First-principles data

| formula | space group | case | functional | remark | net magnetic moment [μB/atom] | observed |
|---|---|---|---|---|---|---|
| MnFeNiGa | F-43m | - | HSE06 | doubtful: the run may have ended in a false, metastable or unconverged electronic or spin state | 1.86 | saturation moment per atom 0.8625 μB (5 K, SQUID magnetometry) |
| tetragonal Fe2 Ge1 Si1 Y1 | #107 | - | HISS | doubtful: it relaxed to a cell whose proportions differ from the given one's by over 8% | 1.11 | - |
| tetragonal Au3 Mg1 Ti2 | #123 | - | PBEsol | doubtful | 0.21 | - |
| trigonal Cr1 F6 Ge1 In1 | #143 | +1.5% uniaxial strain along [11-20] | HSE06 | - | 0.33 | - |